{"compound": "Ir2NiCuAl4", "space_group": "Amm2, #38", "method": "AM05", "remark": "doubtful: it includes the strain energy of another functional's geometry", "ΔH_f [eV atom⁻¹]": -0.69}
{"compound": "L21 NbRu2Al", "method": "r2SCAN", "volume per atom [Å³/atom]": 14.6, "experiment": "volume 14.43 Å³/atom (diffraction)"}
{"compound": "Bi5GeS4", "space_group": "I4/m", "method": "r²SCAN-L", "density of states within about 0.2 eV of the Fermi energy [states/eV per atom]": 0.564}
{"compound": "YCuO3", "space_group": "R-3c, #167", "method": "SevenNet-l3i5 (machine-learned potential)", "volume per atom [Å³/atom]": 11.0}
{"compound": "In3BP4", "space_group": "R3m", "method": "LDA", "remark": "doubtful: it includes the strain energy of another functional's geometry", "ΔH_f [eV atom⁻¹]": 0.06}
{"compound": "Ca2MnSbO6", "space_group": "C2/m, #12", "system": "+3.6% shear deformation between [001] and [010]", "method": "PBEsol", "remark": "not the ground state; doubtful: the gap is so narrow that the bands may be inverted", "directional harmonic mean hole mass ⟨1/m_h*⟩⁻¹ [m0]": 1.622}
{"compound": "Sc2V2AsP3O16", "space_group": "Cm, #8", "system": "magnetic ordering: ferromagnetic", "method": "r2SCAN", "volume per atom [Å³/atom]": 11.5}
{"compound": "FeCoSn", "space_group": "P63/mmc", "method": "PBEsol", "density [g/cm3]": 9.422, "avg. NN distance r_NN [Å]": 2.512, "unit-cell edge length a [Å]": 4.294, "cell length c [Å]": 5.154, "average nearest-neighbor distance at the 11-coordinate Sn site [Å]": 2.669, "experiment": "a = 4.189, c = 5.208 Å (polycrystal, 295 K, powder X-ray diffraction)"}
{"compound": "Sc3RuGa3Ge2", "space_group": "P-62m", "method": "r2SCAN", "ΔH_f [eV atom⁻¹]": -0.78}
{"compound": "Cu2NbVO6", "space_group": "R3", "system": "-4.5% uniaxial strain along [0001], other dimensions held", "method": "PBEsol", "remark": "doubtful", "average electron effective mass [m0]": 1.78}
{"compound": "SnC", "space_group": "P6_3mc, #186", "system": "-1.6% uniaxial deformation along [11-20]", "method": "r2SCAN", "calculated VBM–CBM gap [eV]": 1.03}
{"compound": "Hg8SeTe7", "space_group": "R3m", "method": "Stillinger-Weber (force field)", "C44 [GPa]": 13.35, "Poisson's ratio ν_H in the Hill approximation": 0.346, "polycrystalline longitudinal sound velocity [km/s]": 2.788, "transverse wave speed c_T in a polycrystalline solid [km/s]": 1.351, "Debye temperature from elastic wave velocities [K]": 141.0}
{"compound": "AuSnSb", "space_group": "P2_13, #198", "system": "biaxially strained by +3% in the (001) plane", "method": "HSE06", "density of states within about 0.4 eV of the Fermi energy [states/eV per atom]": 0.332}
{"compound": "CaZn2Bi2", "space_group": "P-3m1, #164", "method": "PET-OMAD-S (machine-learned potential)", "minimum optical phonon frequency ω_min at the Γ point (imaginary modes negative) [cm⁻¹]": 28.56}
{"compound": "La2Te2S", "space_group": "R-3m, #166", "method": "HSE06+D3", "calculated VBM–CBM gap [eV]": 1.70}
{"compound": "In2Al2NAs3", "space_group": "Amm2, #38", "system": "+6.75% shear deformation between [100] and [001]", "method": "r2SCAN", "avg. NN distance r_NN [Å]": 2.247, "smallest first-neighbour distance of arsenic [Å]": 2.427, "longest center-to-vertex distance in the As coordination polyhedron [Å]": 2.665}
{"compound": "Ni2In-type CaH2", "space_group": "P63/mmc", "system": "started as P63/mmc", "method": "SevenNet-l3i5 (machine-learned potential)", "ΔH_f [eV atom⁻¹]": -0.49, "experiment": "CaH2 (Pnma): formation enthalpy -186.2 kJ/mol, or -0.6433 eV/atom (298 K)"}
{"compound": "ZrSc2Pt3Hg3", "space_group": "Amm2, #38", "method": "HSE12", "volume per atom [Å³/atom]": 19.2}
{"compound": "Ge2Se3", "space_group": "R-3, #148", "method": "MACE-MPA-0 (machine-learned potential)", "remark": "doubtful: it includes the strain energy of another functional's geometry", "ΔH_f [eV atom⁻¹]": -0.12}
{"compound": "LuFeSi", "space_group": "I4/mmm, #139", "method": "PBEsol", "volume per atom [Å³/atom]": 16.2}
{"compound": "TiMnIrGe", "space_group": "F-43m, #216", "method": "PBEsol", "volume per atom [Å³/atom]": 13.1}
{"compound": "Al6PAs2Sb3", "space_group": "P1, #1", "system": "constrained to the Ga6PAs2Sb3 lattice", "method": "PBEsol", "remark": "doubtful: it relaxed to a cell whose proportions differ from the given one's by over 8%", "directional harmonic mean hole mass ⟨1/m_h*⟩⁻¹ [m0]": 0.235}
{"compound": "ScNi3Ga2", "space_group": "P6_3/mmc, #194", "system": "-3% uniaxial deformation along [0001]", "method": "PBEsol", "volume per atom [Å³/atom]": 13.0}
{"compound": "Pb2Hg3Te5", "space_group": "I-4m2, #119", "method": "PBEsol", "ΔH_f [eV atom⁻¹]": -0.09}